BaPb3O4 [P-62c] was studied in WC, where its hole effective mass (harmonic mean over directions) equals 0.854 mₑ.

rhombohedral ordered Cd0.375Hg0.125Zn0.5Se [No. 160] (at 6 GPa) was studied in GGA-PBEsol (remark: doubtful: the gap is so narrow that the bands may be inverted), where its hole effective mass (harmonic mean over directions) equals 0.175 mₑ.

Ga3AlAsBi3 [Pmm2] was studied in WC, where its calculated bandgap energy equals 0.00 eV.

Zr8Fe3Pt [C222] (+3.6% shear strain between [001] and [010]) was studied in GGA-PBEsol, where its DOS near EF (about ±0.4 eV) equals 1.139 states/eV per atom, its E_strain equals 1.007 meV atom⁻¹ and its τ equals 0.471 GPa.

triclinic C10H6Te2 [No. 2] was studied in HSE06+D3, where its lattice constant a equals 5.811 Å, its b equals 8.116 Å, its unit-cell parameter c equals 10.41 Å, its crystallographic density Dx equals 2.674 g/cc, its nearest-neighbor distance averaged over all atoms equals 1.260 Å and its shortest H nearest-neighbour distance equals 1.080 Å.

Within HISS, monoclinic ZnPb3Se3Te [No. 6] is found to have a calculated bandgap energy of 1.44 eV.

Within r2SCAN+D3(BJ), SnSe2 [P63/mmc] is found to have a DOS near EF (about ±0.2 eV) of 0.368 states/eV per atom and a relative energy E_rel (reference: P21/c structure) of 185.7 meV atom⁻¹.

cubic SbAuF6 [No. 225] was studied in SevenNet-l3i5 (machine-learned potential), where its arithmetic mean of the Voigt and Reuss shear moduli equals 0.84 GPa, its VRH Young's modulus equals 2.49 GPa, its C11 equals 23.20 GPa, its C12 equals 22.88 GPa, its C44 equals 2.10 GPa and its Hill-averaged Poisson ratio equals 0.482.

Pb2S3 [P21/c] (at 0.5 GPa) was studied in HSE06 hybrid DFT, where its calculated minimum vertical band gap equals 0.667 eV.

Hg5S2SeTe2 [C2/m] was studied in HSE06 hybrid DFT, where its calculated bandgap energy equals 0.00 eV.

tetragonal MgAu3 [No. 139] was studied in HSE06 hybrid DFT, where its mean atomic volume equals 17.4 A^3/atom. When MgAu3 (Cmcm) is measured, the volume is 16.92 Å³/atom (diffraction).

Within r2SCAN+D3(BJ), monoclinic ordered Sb2Se1.25S0.25Te1.5 [No. 8] is found to have a mean atomic volume of 29.5 A^3/atom.

Within GGA-PBEsol, monoclinic MoWY2Si2C [No. 8] (-2% uniaxial strain along [001]) is found to have a DOS near EF (about ±0.2 eV) of 0.267 states/eV per atom, an E_strain of 3.437 meV atom⁻¹ and an applied uniaxial stress (σ > 0 for tension) of -3.123 GPa.

TaNbIr6 [P-6m2] (+4.5% biaxial strain in the (0001) plane, other dimensions held) was studied in SevenNet-0 (machine-learned potential), where its E_strain equals 107.4 meV atom⁻¹ and its average in-plane stress (tensile positive) equals 21.78 GPa.

cubic Cu4AgDy [No. 216] (on the lattice of UAgCu4) was studied in HSE06 hybrid DFT (remark: doubtful: the run may have ended in a false, metastable or unconverged electronic or spin state), where its magnetization M equals 0.81 Bohr magnetons per atom. In experiments on unstrained Cu4AgDy (AuBe5 type, F-43m), the saturation moment per atom is 1.47 μB (polycrystal, 4.2 K, extrapolated to infinite field, Faraday magnetization).

Within GGA-PBEsol, hexagonal NbWCd2N4 [No. 187] is found to have a R at 589 nm of 34.01 %, an index of refraction at 589 nm of 3.327, an extinction coefficient at 589 nm of 1.202, an index of refraction at 193 nm of 2.395 and an extinction coefficient at 193 nm of 2.422.

NiTa2O6 [Cmmm] was studied in DFT-LDA (remark: not the ground state; doubtful: it includes the strain energy of another functional's geometry), where its formation energy from the elements equals -2.77 eV atom⁻¹.

Within rVV10, VSn3S7Se [P3m1] (-3% biaxial strain in the (0001) plane, other dimensions held) is found to have a nearest-neighbor distance averaged over all atoms of 2.552 Å, a shortest Sn nearest-neighbour distance of 2.571 Å and a maximum distance from Sn to its first-shell neighbors of 2.687 Å.

TlC4O2F2 [P-1] (+1.5% uniaxial strain along [010], other dimensions held) was studied in GGA-PBEsol, where its E_strain equals -0.027 meV atom⁻¹ and its applied uniaxial stress (σ > 0 for tension) equals 0.351 GPa.

Within PET-OMat-S (machine-learned potential), tetragonal SnGa4Ca5 [No. 123] (remark: doubtful: it relaxed to a cell whose proportions differ from the given one's by over 8%) is found to have a formation energy from the elements of -0.46 eV atom⁻¹.

Within SCAN+rVV10, tetragonal ordered Cd0.5Mg0.5S [No. 122] is found to have a calculated bandgap energy of 2.68 eV.

cubic CdRh7 [No. 225] was studied in AM05, where its DOS near EF (about ±0.2 eV) equals 1.216 states/eV per atom.

Within DFT-LDA, tetragonal Al3Cu2Pd [No. 123] is found to have a DOS near EF (about ±0.2 eV) of 0.244 states/eV per atom.

palladosilicide (palladium silicide) (-1% biaxial strain in the (10-10) plane) was studied in HSE06 hybrid DFT, where its calculated bandgap energy equals 0.00 eV. In experiments on unstrained Pd2Si (P-62m), the band gap is 0 eV (a metal, no gap).